Simulation summary

HSE06@PBE run on β-GaN, (110) slab, film 11.3 angstroms in thickness finished: ionization potential = 6.61 eV [lab value: GaN (P63mc): ionisation energy 7.5 eV (p-type; sum of electron affinity and band gap)]
r2SCAN+rVV10 run on MoO₃, substitutional tantalum on the molybdenum site in a sheet, 25% Ta-doped (remark: doubtful) finished: ionization potential = 8.75 eV
DFT-PBEsol run on ordered Si₀.₅Ge₀.₅ (#44), (100) slab, 7.9 Å slab, dangling bonds saturated with H finished: ionization potential = 4.57 eV
DFT (LDA) run on CdGeP₂ (#160), (112̄0) slab, film 4.0 angstroms in thickness finished: ionization potential = 5.70 eV
RPBE run on LuInO₃ (#148), (101̄1) slab, film 9.2 angstroms in thickness finished: ionization potential = 4.97 eV
PBEsol+D3 run on ordered GaP₀.₄As₀.₆ (#160), (112̄0) slab, film 5.9 angstroms in thickness finished: ionization potential = 5.09 eV
HSE06@PBE run on HfSnO₄ (#14), (010) slab, film 9.6 angstroms in thickness finished: ionization potential = 9.10 eV
DFT-PBEsol run on HfO₂ (#29), (100) slab, film 7.8 angstroms in thickness (remark: doubtful: a label or description may not fit the structure that was computed) finished: ionization potential = 7.24 eV
DFT-PBE run on MoTe₂, 2D sheet finished: ionization potential = 4.87 eV
DFT-PBE run on ordered W₀.₅Mo₀.₅O₃ (#31), 2D sheet, 1-layer (remark: doubtful) finished: ionization potential = 8.15 eV
r2SCAN+D3(BJ)-ATM run on Sb₂Se₃ (#62), 2D sheet, 4-layer-thick film finished: ionization potential = 5.15 eV [lab value: Sb2Se3 (orthorhombic, Pbnm setting, Pnma): ionisation energy 5.13 eV ((100) face, XPS valence band edge and secondary electron cut-off)]
DFT-PBE run on wolframite InNbO₄, (001) slab, film 5.2 angstroms in thickness finished: ionization potential = 6.93 eV